Simulation summary

Sc$_{8}$Zn (I4/mmm) | r²SCAN | V/N: 24 Å³/atom
KSb$_{3}$O$_{4}$Br$_{2}$ (Amm2) | r²SCAN | V/N: 20 Å³/atom
C$_{6}$H$_{6}$N$_{4}$O$_{4}$ (P$\bar{1}$) | r2SCAN+rVV10 | V/N: 9 Å³/atom; vs expt.: volume 9.46 Å³/atom (295 K, diffraction)
Ba3Ni4Ga2 (C2/m) | r²SCAN | V/N: 23 Å³/atom
Sr$_{2}$CaPt$_{4}$In$_{3}$ (P$\bar{4}$m2) | r²SCAN | V/N: 24 Å³/atom
CaNi$_{4}$SbAs$_{2}$ (P4/mmm) | r²SCAN | V/N: 16 Å³/atom
InS (C2/m) | r2SCAN+rVV10 | V/N: 23 Å³/atom; vs expt.: InS (Pnnm): volume 23.29 Å³/atom (diffraction)
C$_{26}$H$_{24}$MnN$_{6}$O$_{2}$S$_{2}$ (P$\bar{1}$) | r2SCAN+rVV10 | V/N: 10 Å³/atom
AgTeBr (P2$_{1}$/m) | r2SCAN+rVV10 | V/N: 29 Å³/atom
RuAl$_{6}$Ge$_{2}$ (P$\bar{6}$2m) | r²SCAN | V/N: 16 Å³/atom
Rb$_{2}$IrBr$_{2}$Cl$_{4}$ (I4/mmm) | r2SCAN+rVV10 | V/N: 27 Å³/atom
Cs$_{2}$KCoF$_{6}$ (Immm) | r2SCAN+U | V/N: 18 Å³/atom
Th$_{5}$Np$_{3}$S$_{8}$ (R$\bar{3}$m) | r²SCAN | V/N: 23 Å³/atom
Tl$_{3}$MnSb$_{2}$S$_{6}$ (P$\bar{1}$) | r²SCAN | V/N: 25 Å³/atom
TlYCu2F8 (I422) | r2SCAN+U | V/N: 14 Å³/atom
Au$_{6}$Zn$_{8}$Ga (R$\bar{3}$) | r²SCAN | V/N: 17 Å³/atom
ZrCoRhGa (F$\bar{4}$3m) | r²SCAN | V/N: 15 Å³/atom
TaCoNiIr (Pmmm) | r²SCAN | V/N: 13 Å³/atom
PtAsSe (P213) | r²SCAN | V/N: 19 Å³/atom
cotunnite-type BaBr$_{2}$ | r2SCAN+rVV10 | V/N: 34 Å³/atom; vs expt.: volume 33.90 Å³/atom (diffraction)
V2Si (Pnma) | r²SCAN | V/N: 13 Å³/atom
Rb$_{4}$Dy$_{3}$ScSe$_{8}$ (R$\bar{3}$m) | r2SCAN+rVV10 | V/N: 29 Å³/atom
Ti6FeNi (I4/mmm) | r²SCAN | V/N: 15 Å³/atom
Li$_{2}$Cr$_{2}$TiS$_{6}$ (C2/m) | r²SCAN | V/N: 17 Å³/atom